DFT results

We ran DFT-PBEsol on Cu₂SeSO₈ (Amm2, No. 38) (-2% equibiaxial strain in (001)) and found that its theoretical energy band gap is 0.0 eV.

We ran HSE06@PBE on MoW₂O₉ (Cmmm, No. 65) (-3% equibiaxial strain in (100)) and found that its theoretical energy band gap is 1.9 eV.

When SnZr₂HfO₈ (Amm2, No. 38) (+1% equibiaxial strain in (010)) is calculated with DFT-PBE, the theoretical energy band gap is 2.7 eV.

We ran SCAN on Ni₃PtSiGe₃ (Pm, No. 6) ((001)-plane biaxial strain: -3%, cell clamped out of plane) and found that its theoretical energy band gap is 0.0 eV.

We ran DFT-PBE on NiCoRuSi₆ (P3m1, No. 156) (uniaxial ε_[11̄00] = +2%, ε⊥ = 0) and found that its theoretical energy band gap is 0.0 eV.

We ran DFT (LDA) on ordered MgGe₀.₅Si₀.₅O₃ (R3, No. 146) ((0001)-plane biaxial strain: -3.6%, cell clamped out of plane) and found that its theoretical energy band gap is 5.5 eV.

We ran DFT-r2SCAN on CaGe2O5 (P-1) (+3% uniaxial strain along [010], other dimensions held) and found that its theoretical energy band gap is 2.8 eV.

When ordered Cd₀.₅Zn₀.₅O (R3m, No. 160) (-1% equibiaxial strain in (0001)) is calculated with PBEsol+U (remark: doubtful: so small a gap may close between the k-points), the theoretical energy band gap is 0.1 eV.

When Zr₂NbGeO₈ (Pmm2, No. 25) is calculated with SCAN, the theoretical energy band gap is 0.0 eV.

We ran DFT-PBE on Al₆GaAs₆Sb (R3m, No. 160) (-1.5% equibiaxial strain in (0001)) and found that its theoretical energy band gap is 0.2 eV.

When Pt2Al3 (P-3m1) (-2.4% biaxial strain in the (0001) plane, other dimensions held) is calculated with DFT-PBEsol, the theoretical energy band gap is 0.0 eV.

In experiments on unstrained HgSe (F-43m), the band gap is 0.0 eV (zero-gap material). When zinc-blende mercury(II) selenide (F4̄3m, No. 216) (+4.5% equibiaxial strain in (001)) is calculated with DFT-r2SCAN, the theoretical energy band gap is 0.0 eV.

As measured, unstrained ZrSSe (alloy, P-3m1) has a band gap of 1.32 eV (optical absorption). We ran optB88-vdW on ZrSSe (P-6m2) (on the lattice of MoSSe) and found that its theoretical energy band gap is 0.0 eV.

Measurements on unstrained BaZrO3 (cubic perovskite, Pm-3m) find a band gap of 5.3 eV. We ran GW (G0W0@PBEsol) on cubic barium zirconium oxide (under uniaxial strain of +0.75% in the [001] direction) and found that its theoretical energy band gap is 4.7 eV.

When HfTeF₂ (P4/mmm, No. 123) ((001)-plane biaxial strain: +2%, cell clamped out of plane) is calculated with TPSS, the theoretical energy band gap is 0.3 eV.

We ran DFT-HSE06 on ZnMgNF (P6̄m2, No. 187) (-2% equibiaxial strain in (0001)) and found that its theoretical energy band gap is 1.0 eV.